Crystal, Symmetry, System, experimental value, Method, Remark, Result
As1 I1 Mg2(11-20) slab, R3m, film 6.6 angstroms in thickness, -, PBE+D3(BJ), doubtful: it includes the strain energy of another functional's geometry, γ_surf 0.5 J/m²
β-tin Si, I41/amd, -, Si (Fd-3m): volume 20.02 Å³/atom (diffraction), rSCAN, -, atomic volume 15 Å3/atom